DFT results

Crystal & Symmetry & Method & Cell volume per atom [Å³/atom] & observed \\
\hline
fluorite HfH₂ & - & r2SCAN meta-GGA & 8.7 & HfH2 (I4/mmm): volume = 8.77 Å³/atom (diffraction) \\
ThBe₂H₂ & P6/mmm & r2SCAN meta-GGA & 11.0 & - \\
LiLuTe₂ & R-3m & r2SCAN+rVV10 & 27.4 & - \\
Li4TlSe & Cmcm & DFT (PBE) & 18.9 & - \\
CaBrCl & Pmn2₁ & r2SCAN+rVV10 & 27.2 & - \\
LaNi₂B₂C₂ & I4/mmm & DFT (PBE) & 11.9 & - \\
Hg2BrF3 & Cm & HSE06+D3 & 18.8 & - \\
KPt₇(CN)₁₅ & C2 & r2SCAN meta-GGA & 18.3 & - \\